Computed values

cubic InCu4Li (#216); DFT (r2SCAN); volume 13.9 Å³/atom
monoclinic Co2CrMn5Mo4 (#12); PET-OMat-S (machine-learned potential); volume 12.3 Å³/atom
tetragonal InPt3 (#139), +0.8% uniaxial strain along [110]; DFT (PBEsol); volume 16.1 Å³/atom; vs lab value: unstrained InPt3 (Pm-3m): volume = 15.86 Å³/atom (diffraction)
Mg3MnO4 (Pmmm); MACE-MPA-0 (machine-learned potential); volume 10.3 Å³/atom
rhombohedral PdFe5Cr (#160); DFT (r2SCAN) (remark: doubtful); volume 12.7 Å³/atom
rhombohedral Al5In2P4As3 (#160); DFT (PBEsol); volume 22.8 Å³/atom
B2 TiNi (#221); hybrid DFT (HSE06); volume 13.3 Å³/atom; vs lab value: TiNi (P21/m): volume = 13.64 Å³/atom (diffraction)
trigonal AuPdSb2 (#164), at 2 GPa; WC; volume 21.8 Å³/atom
Sc2Ni6B (Fm-3m); hybrid DFT (HSE06); volume 11.8 Å³/atom
tetragonal Pb2BeMgP4 (#82); hybrid DFT (HSE06); volume 23.2 Å³/atom
tetragonal Al8Ru2Ni3Rh3 (#99); DFT (r2SCAN); volume 12.7 Å³/atom
tetragonal NiRu2Nb (#123), -2.4% biaxial strain in the (100) plane; DFT (PBEsol); volume 13.1 Å³/atom
orthorhombic ZrHfBa2F12 (#21), +0.5% biaxial strain in the (100) plane; DFT (PBEsol); volume 14.8 Å³/atom
In2Al2STe3 (P3m1), +2% biaxial strain in the (0001) plane; r2SCAN+D3(BJ); volume 32.0 Å³/atom
orthorhombic SiI3At (#31), at 6 GPa; r2SCAN+D3(BJ); volume 32.6 Å³/atom
triclinic MgZnSe2 (#1); hybrid DFT (HSE06); volume 24.7 Å³/atom